Calculated properties

Crystal  Symmetry  System  Functional  Remark  Result  lab value
Sn2NiPt  P-3m1, trigonal  -  PET-OMat-S (machine-learned potential)  -  Hill-averaged shear modulus GH 42.30 GPa; VRH-averaged elastic modulus E 113.1 GPa; c11 152.5 GPa; c12 102.8 GPa; c13 82.19 GPa; c33 208.2 GPa  -
tetragonal europium titanate  -  +2.4% equibiaxial strain in (001)  LDA  -  cell volume per atom 11.6 Å³/atom  unstrained EuTiO3 (Pm-3m): volume 11.91 Å³/atom (diffraction)
SnSi3  R3m  +3% uniaxial strain along [0001]  PBE  -  energy difference ΔE with respect to the unstrained lattice 9.071 meV atom⁻¹; uniaxial stress (+ tensile, − compressive) 4.014 GPa  -
Ba2La2MnO6  I4/mmm  -  PBEsol  doubtful  DOS within ~0.4 eV of EF 0.199 states/eV per atom; spin polarisation near the Fermi level -34.21 %  -
HfCaO2F2  R3m, rhombohedral  ε_[11-20] = -1.6%, uniaxial  PBE  -  cell volume per atom 12.4 Å³/atom  -
MoV2NbSe6  R3, rhombohedral  -  PW91  doubtful: it includes the strain energy of another functional's geometry  enthalpy of formation -0.59 eV/atom  -
MnFe2Pt4Ni5  Pmmm  -  PET-OMat-S (machine-learned potential)  -  cell volume per atom 12.9 Å³/atom  -
RbLiSe2  P63/mmc  on the lattice of KLiSe2  PBEsol  -  electron effective mass 0.56 m_0  -
CoSi2  Fm-3m  on the lattice of RuSi2  LDA  -  DOS within ~0.2 eV of EF 0.506 states/eV per atom; mean Fermi velocity ⟨vF⟩ 5.672 10⁵ m/s; maximum atom-resolved spin moment 0.000 μB  -
Pb2SrSi2  P-3m1, trigonal  -  SCAN  -  enthalpy of formation -0.01 eV/atom  -
FeY2NaO6  R-3, rhombohedral  ε_[0001] = +3%, uniaxial  HSE06  -  total magnetic moment per atom 0.30 Bohr magnetons per atom  -
HgCd2S2Se  P3m1, trigonal  +0.8% equibiaxial strain in (0001)  PBE  -  perpendicular strain ε⊥ along the (0001) normal -0.678 %  -
PdCoGe2  Pmn2_1, orthorhombic  -  PBEsol  -  DOS within ~0.2 eV of EF 0.370 states/eV per atom  -
tetragonal strontium titanate  I4/mcm, tetragonal  -  LDA  -  cell volume per atom 11.5 Å³/atom  volume 11.84 Å³/atom (diffraction)
Pb2SbNbO6  P4/mmm, tetragonal  -  PBEsol  -  enthalpy of formation -1.65 eV/atom  -
Sn2ZnMg3O8  R-3m, rhombohedral  -  rigid-ion Morse (force field)  -  Hill-averaged shear modulus GH 49.22 GPa; VRH-averaged elastic modulus E 133.1 GPa; c11 249.6 GPa; c12 113.6 GPa; c13 87.99 GPa; c33 276.2 GPa  -
rutile-type iron(II) fluoride  -  +2% equibiaxial strain in (001)  r2SCAN  -  cell length a 4.740 angstrom; cell length c 3.259 angstrom; crystallographic density Dx 4.257 g/cm³; distance from iron to the closest atom in its first coordination shell 1.994 angstrom; maximum first-shell Fe–neighbour separation r_max 2.121 angstrom; perpendicular strain ε⊥ along the (001) normal -2.136 %  unstrained FeF2 (rutile, P42/mnm): a = 4.679, c = 3.304 Å, density 4.28 g/cm³
scheelite thorium germanate  -  -  PBEsol  without LO-TO splitting  ω_max(Γ) 748 cm^-1  -
YNbO4 (yttrium niobate)  P2/c, monoclinic  -  MACE-MPA-0 (machine-learned potential)  -  minimum optical phonon frequency ω_min at the Γ point (imaginary modes negative) 128.5 cm^-1  -
Sb2S3 (antimony trisulfide)  -  two-dimensional structure, -2% in-plane uniaxial strain perpendicular to the shortest lattice vector  PBEsol  -  electron effective mass 0.19 m_0  -
CuAlF2Cl2  P4mm  -  PBE+D3(BJ)  -  enthalpy of formation -1.75 eV/atom  -
Ge2SiN4  Cc, monoclinic  -  PET-OMAD-S (machine-learned potential)  -  cell volume per atom 10.7 Å³/atom  -
Ga2S2Te  I4_1md, tetragonal  +1.6% equibiaxial strain in (001)  PBEsol  -  energy difference ΔE with respect to the unstrained lattice 2.191 meV atom⁻¹; average in-plane stress (σxx + σyy)/2 (tensile > 0) 0.977 GPa  -
Mg2AsI  P3m1, trigonal  ε_biax = -2.25% in the (10-10) plane, all other strains zero  r2SCAN0  -  calculated direct band gap 3.720 eV  -
WN2  Fd-3m  +4.5% uniaxial strain along [001]  PBE  -  electron effective mass 0.15 m_0  -
rock-salt ScN  Fm-3m  +4.5% biaxial strain in the (001) plane, other dimensions held  PBE  -  DOS within ~0.2 eV of EF 0.015 states/eV per atom; energy difference ΔE with respect to the unstrained lattice 59.15 meV atom⁻¹; average in-plane stress (σxx + σyy)/2 (tensile > 0) 16.24 GPa  -
RePtSe2Te2  Pm, monoclinic  -  rev-vdW-DF2  -  DOS within ~0.2 eV of EF 0.538 states/eV per atom  -
Ge5Si7  Cm  +1% biaxial strain in the (001) plane  GFN1-xTB (tight binding)  doubtful: the gap is so narrow that the bands may be inverted  electron effective mass 0.30 m_0  -
PbGe3  Cm, monoclinic  -  MACE-MPA-0 (machine-learned potential)  -  bulk modulus B0 49 GPa  -
BiIn2  P6/mmm, hexagonal  -  LDA  -  mean Fermi velocity ⟨vF⟩ 9.110 10⁵ m/s  -
AgSnAs  P42/mmc  on the lattice of AgPbAs  PBEsol  -  calculated VBM–CBM gap 0.00 eV  -
Mg2SSe  F-43m, cubic  -  LDA  -  energy per atom referenced to the P-4m2 atomic arrangement 1.823 meV atom⁻¹  -